- hexagonal diamond Si (P63/mmc): PBEsol (remark: without LO-TO splitting) highest-frequency Γ mode without LO–TO splitting 503 cm-1 [measured: highest zone-centre phonon 516 cm⁻¹ (4-layer polytype, powder, Raman at room temperature)]
- MgCd2SeTe2 (Immm): r2SCAN density of electronic states g(E) within roughly 0.2 eV on either side of the Fermi level 0.164 states/eV per atom
- TiCoGe (P-62m), at 5 GPa: MS2 density of electronic states g(E) within roughly 0.2 eV on either side of the Fermi level 0.486 states/eV per atom, degree of spin polarisation around E_F 8.89 %, largest single-site spin moment (m_max) 0.865 μB
- bcc Fe, -0.8% [111] uniaxial strain: TPSS density of electronic states g(E) within roughly 0.2 eV on either side of the Fermi level 0.872 states/eV per atom, ⟨v_F⟩ 4.203 10⁵ m/s, degree of spin polarisation around E_F 45.64 %, largest single-site spin moment (m_max) 2.280 μB [measured: unstrained Fe (Im-3m): ordered moment 2.2 μB (for Fe, polarized neutron diffraction)]
- Mn2B (I4/mcm): PBEsol+DMFT largest lasting magnetic moment of any d shell in the paramagnetic regime 0.370 μB, largest equal-time local magnetic moment of any d shell 1.981 μB, effective mass enhancement 1.469
- Hf4WMn5 (P4/mmm): PET-OMat-S (machine-learned potential) (remark: without LO-TO splitting) highest-frequency Γ mode without LO–TO splitting 274 cm-1
- Sc4SnPTe2 (P2/m): MACE-MPA-0 (machine-learned potential) isotropic shear modulus μ (Hill approximation) 38.83 GPa, Hill-averaged Young's modulus 97.10 GPa, Poisson's ratio from the Hill-averaged bulk and shear moduli 0.250, longitudinal wave velocity of the polycrystalline aggregate 4.798 km s⁻¹, polycrystalline shear wave velocity 2.769 km s⁻¹, Debye temperature Θ_D from the average sound velocity 317.5 K
- Mg3Cd2ZnTe6 (P-4m2), +1% [001] uniaxial strain: HSE06 volume 33 Å³ per atom
- LiAlTi2O6 (Pmm2): PBEsol volume 13 Å³ per atom
- Y2Ru2O7 (Fd-3m), -1% biaxial strain in the (001) plane: PBEsol+DMFT largest lasting magnetic moment of any d shell in the paramagnetic regime 1.662 μB, largest equal-time local magnetic moment of any d shell 2.067 μB
- Nb3AlN2 (P63/mmc): HSE06 density of electronic states g(E) within roughly 0.4 eV on either side of the Fermi level 0.475 states/eV per atom
- HfZrSe2Te2 (Cm): HSE06+D3(BJ) (remark: doubtful) calculated direct gap E_g,dir 0.247 eV